Computed values

Formula; Space group; Case; Theory; Remark; Result; experiment
C15 NbCo2; -; (110) in-plane biaxial strain of -0.75%; PET-MAD-S 1.6 (machine-learned potential); -; volume 12.2 Å³ per atom; unstrained NbCo2 (Fd-3m): volume = 12.95 Å³/atom (diffraction)
hexagonal lanthanum oxysulfide; -; (11-20) in-plane biaxial strain of +1.2%; PBEsol; without LO-TO splitting; top optical phonon 396 cm⁻¹; -
RbBaMnO3; Cmce; -; r2SCAN; -; net moment 0.67 μB per atom; -
t-hafnia; -; at a pressure of 8 GPa; PBEsol; -; volume 10.4 Å³ per atom; HfO2 (P21/c) at ambient pressure: volume = 11.53 Å³/atom (diffraction)
RbGaH4; I-4m2, no. 119; +4.5% shear, axes [001] and [110]; vdW-DF-cx; -; calculated band gap 3.90 eV; -
Mg2Ge2N3Cl3; R3, no. 146; in the Cd2Ge2N3Cl3 lattice; r2SCAN; -; calculated band gap 1.88 eV; -
FeMo7; Im-3m, no. 229; -; PBE; -; volume 15.3 Å³ per atom; -
CdBi4Te7; P-3m1; -; rev-vdW-DF2; -; "shear modulus (Hill average) 17.66 GPa; Young's modulus (Hill average) 45.14 GPa; elastic constant C11 65.87 GPa; elastic constant C12 24.01 GPa; elastic constant C13 23.69 GPa"; -
EuRhGe; P213, no. 198; -; PBE+U; -; lattice constant a 6.592 Å; -
SbGaSe2Te; Cm, no. 8; (100) in-plane biaxial strain of -1.5%; PBE+D3(BJ); -; "lattice constant a 19.21 Å; lattice constant b 3.874 Å; lattice constant c 6.810 Å; density 6.289 g/cm³; mean distance to the nearest neighbour 2.735 Å; shortest distance from Se to its first shell of neighbours 2.570 Å"; -
LuBiTi2O6; P4/mmm; at 4 GPa; r2SCAN; -; volume 11.6 Å³ per atom; -
β-quartz silicon dioxide; -; at a pressure of 4 GPa; PBE0@PBE; -; calculated band gap 8.39 eV; SiO2 (phase not stated) at ambient pressure: band gap = 9.2 eV
ordered Si0.5Ge0.5; P-6m2, no. 187; (10-10) in-plane biaxial strain of -1%; r2SCAN; without LO-TO splitting; top optical phonon 483 cm⁻¹; Si0.5Ge0.5 (diamond-type random alloy, Fd-3m): highest zone-centre phonon = 490 cm⁻¹ (film, 300 K, Raman scattering)
ordered PbS0.5Se0.5; P4/mmm, no. 123; -; PBEsol; -; lowest optical phonon at the zone centre (negative if imaginary) 21.74 cm⁻¹; -
YScAlN3; Pm, no. 6; -; PBEsol; -; calculated band gap 0.53 eV; -
ordered Nb0.5Ta0.5N; Imm2, no. 44; -; PBEsol; -; volume 10.6 Å³ per atom; -